How well do first-principles methods describe C6H3Br3N2 (Pca21)?

### Volume
| source | value | notes |
|---|---|---|
| r²SCAN+rVV10 | 14.91 Å³/atom | calculated |
| experiment | 15.49 Å³/atom | 173 K, diffraction |